Computed values

When La₂BiO₂ [Cmcm] is calculated with r2SCAN meta-GGA, the light transmittance τv of a layer of thickness 10 nm under daylight illumination is 91 %, the plasmonic quality factor −ε1/ε2 at 633 nm is 0.00, the reflectivity at 633 nm is 43 %, the reflectance difference between polarizations at 633 nm is 33 points and the CIELAB a* − b* is 33.

When HfAl₃ [I4/mmm] is calculated with r2SCAN meta-GGA, the shear elastic modulus is 87 GPa and the modulus of elasticity in tension is 208 GPa.

When orthorhombic GdAlO₃ (temperature: 300) is calculated with r2SCAN meta-GGA (remark: without scattering by spins), the lattice thermal conductivity along the most conductive direction at room temperature (BTE, r2SCAN) is 11.19 W/m·K, the average lattice thermal conductivity κL at room temperature without isotope scattering (Boltzmann transport equation, r2SCAN) is 10.27 W/m·K, the r2SCAN-BTE κl ∥ a at room temperature is 11.19 W/m·K, the lattice thermal cond. κ_latt ∥ b (T = 300 K, r2SCAN, Boltzmann eq.) is 8.97 W/m·K and the c-axis lattice thermal conductivity at room temperature from the Boltzmann transport equation with r2SCAN is 10.35 W/m·K.

When Ti₇B₁₀N₂ [R3̄m] (spin-orbit: if heavy) is calculated with r2SCAN meta-GGA, the minimum over directions of the phonon-limited resistivity ρ at room temperature (r2SCAN, with SOC correction if any) is 26.28 micro-ohm cm, the ratio of worst-direction to best-direction resistivity in r2SCAN, after any SOC correction is 1.13, the phonon contribution to the resistivity at 77 K from Ziman's formula with the r2SCAN functional and any spin-orbit coupling (SOC) correction is 1.34 micro-ohm cm, the phonon-limited temperature coefficient of resistivity α (300 K) is 0.486 % per K, the τ_Drude (300 K, r2SCAN, SOC-corrected where applicable) is 10.7 fs and the unscreened plasma frequency (r2SCAN, spin-orbit corrected where applicable) is 4.01 eV.

We ran r2SCAN meta-GGA on Mn₂FeH₅ [P4/nmm] and found that its volume per atom is 7.3 Å3/atom.

We ran r2SCAN+rVV10 on the (102) surface of LaCuSbO [P4/nmm] and found that its surface formation energy is 0.79 J m-2.

We ran r2SCAN+rVV10 on DyInI₃Br [P2₁/c] and found that its volume per atom is 42.7 Å3/atom.

When LiTaO₂ [P6₃/mmc] (temperature: 300, mass of: Li, mass: 1.0) is calculated with Boltzmann equation in r2SCAN, with Li's mass set to 1, the coherence fraction κC/(κP + κC) at room temperature from r2SCAN BTE calculations with one element's mass modified is 0.12 %, the four-phonon scattering fraction for heat-carrying modes at room temperature from the Boltzmann transport equation with r2SCAN and an altered atomic mass for one element is 4.0 %, the phonon mean free path at 50% cumulative lattice thermal conductivity at room temperature (BTE, r2SCAN, one element's mass changed) is 101.2 nm, the BTE-calculated LTC along the a axis at room temperature using r2SCAN with one element assigned a different mass is 102.27 W/m·K, the r2SCAN lattice thermal conductivity κ_lat in the b direction at room temperature from the Boltzmann transport equation with one element's mass altered is 102.27 W/m·K and the lattice thermal conductivity along the c axis at room temperature (BTE, r2SCAN, one element's mass modified) is 13.03 W/m·K.

When LaNiC₂ [Amm2] is calculated with r2SCAN meta-GGA, the smallest principal value of the phonon-limited resistivity tensor at room temperature is 59.86 micro-ohm cm, the ratio of the largest to the smallest principal resistivity is 1.80, the phonon contribution to the resistivity at 77 K (Ziman formula, r2SCAN meta-GGA) is 8.30 micro-ohm cm, the temperature coefficient of the phonon-limited resistivity at room temperature in r2SCAN is 0.424 % per K, the Drude relaxation time at room temperature (r2SCAN) is 6.2 fs and the r2SCAN plasma frequency is 3.16 eV.

We ran r2SCAN meta-GGA on HfPt₁₅In₂Sn₂ [P4/mmm] and found that its shear elastic modulus is 75 GPa and its modulus of elasticity in tension is 203 GPa.

When Tb₂MgNi₆Al₉ [P6/mmm] is calculated with r2SCAN meta-GGA, the bulk elastic modulus is 123 GPa.

In the lab, ZrC (Fm-3m) shows a formation enthalpy of -45 kcal/mol (298 K). We ran r2SCAN meta-GGA on cubic ZrC and found that its formation energy per atom is -1.00 eV atom⁻¹.

We ran r2SCAN meta-GGA on the (001) surface of CsRh2P2 [I4/mmm] and found that its surface formation energy is 0.34 J m-2.

We ran r2SCAN meta-GGA on the (001) Li₂Ti₃Pd₂AuIn₃ surface [I4̄m2] and found that its surface formation energy is 1.70 J m-2.

When Cs2GeSi [I-4c2] (temperature: 300) is calculated with r2SCAN meta-GGA, the c-axis lattice thermal conductivity at room temperature from the Boltzmann transport equation with r2SCAN is 0.28 W/m·K.

When TeO2 (P41212) is measured, the volume is 14.70 Å³/atom (diffraction). When TeO2 [Pbcn] is calculated with HSE06 hybrid DFT, the volume per atom is 16.8 Å3/atom.